{"compound": "ordered Cd0.5Zn0.5Te", "space_group": "R3m", "system": "-2.25% equibiaxial strain in (0001), other strain components zero", "method": "bond-order (force field)", "softest optical mode frequency at q = 0 (negative if unstable) [cm-1]": 61.61}
{"compound": "LuLa3O6", "space_group": "Cm", "method": "DFT-PBEsol", "volume [Å³/atom]": 15}
{"compound": "CdLiAsO4", "space_group": "I-4", "method": "DFT-PBE", "volume [Å³/atom]": 15}
{"compound": "Sn5Ge11", "space_group": "P3m1", "system": "at 3 GPa", "method": "DFT-r2SCAN", "lattice parameter along the a axis [Å]": 4.147, "unit-cell edge length c [Å]": 27.24, "density ρ [g/cm^3]": 5.699, "mean distance to the closest neighbouring atom [Å]": 2.490, "shortest Sn–neighbor distance in the first coordination shell [Å]": 2.570, "d_max from Sn to its first coordination shell [Å]": 2.794}
{"compound": "B11 CuTi", "system": "P = 6 GPa", "experimental value": "CuTi (P4/nmm) at ambient pressure: volume 14.22 Å³/atom (diffraction)", "method": "DFT-PBEsol", "volume [Å³/atom]": 13}
{"compound": "Sn2MgCa", "space_group": "P4/mmm", "method": "optB88-vdW", "mean density of states in a window of roughly ±0.2 eV centred on E_F [states/eV per atom]": 0.423}
{"compound": "SnHfO4", "space_group": "P21/m", "system": "(010) biaxial strain, ε = -0.5%", "method": "DFT-PBEsol", "directionally averaged hole effective mass (harmonic mean) [m_0]": 1.899, "strain energy [meV atom⁻¹]": 0.604, "average in-plane stress (σ_xx + σ_yy)/2 (tensile > 0) [GPa]": -1.387}
{"compound": "ordered AlP0.25As0.75", "space_group": "Pm", "method": "DFT-PBEsol", "formation energy per atom [eV per atom]": -0.5}